Within BEEF-vdW, monoclinic silver(I) carbonate (+1.5% uniaxial deformation along [100]) is found to have a theoretical direct band gap of 1.313 eV.
Pd4Te3SeBr8 (Cm) (on the lattice of Pd4Te3SeI8) was studied in SOGGA11-X, where its theoretical direct band gap equals 2.827 eV.
beta-copper gallium oxide was studied in r²SCAN, where its theoretical direct band gap equals 0.244 eV. Experimentally, it has a band gap of 1.47 eV (powder, diffuse reflectance absorption edge).
rhombohedral In3IrO6 (R-3, no. 148) was studied in evGW0@r2SCAN, where its theoretical direct band gap equals 1.287 eV.